DFT results

With r2SCAN+U, we obtain for the (11$\bar{2}$6) surface plane of hexagonal potassium scandium molybdenum oxide (KScMo$_3$O$_8$) (space group P6$_3$mc) (remark: perhaps lowered by a distortion) a surface energy of 0.72 J/m2.

Calculations on hexagonal Au$_3$Hg intermetallic (space group P6$_3$/mmc) with r2SCAN yield an enthalpy of formation of 0.04 eV/atom. Experiment gives Au3Hg (phase not stated) a formation enthalpy of -2.5 kJ/mol.

With r2SCAN+rVV10, we obtain for orthorhombic BiSeCl (space group Pnma) a net magnetic moment μ of 0.00 Bohr magnetons per atom.

With r2SCAN, we obtain for tetragonal AlIn$_2$AgLi$_2$Te$_6$ (space group I$\bar{4}$2d) a bulk modulus B of 32 GPa.

Calculations on orthorhombic gallium selenide (GaSe) (space group Pnnm) with vdW-DF-cx yield a mean atomic volume of 22.4 Å3/atom. Measurements on GaSe (P63/mmc) find a volume of 24.13 Å³/atom (diffraction).

With an optimally tuned hybrid (PBE-based), we obtain for MgGa2SnAs4 (space group I-4) a tuned short-range Hartree–Fock exchange fraction of 25.9 % and a spread of the WF selected for tuning of 3.58 Å².

Calculations on brownmillerite Fe$_2$Sr$_2$O$_5$ (space group Ima2) with r2SCAN+U yield an enthalpy of formation of -2.42 eV/atom. When Fe2Sr2O5 (Ima2) is measured, the formation enthalpy is -509.6 kcal/mol (298 K).

Calculations on In4Se2S3 (space group P-3m1) with PBEsol yield a calculated electronic band gap of 0.00 eV.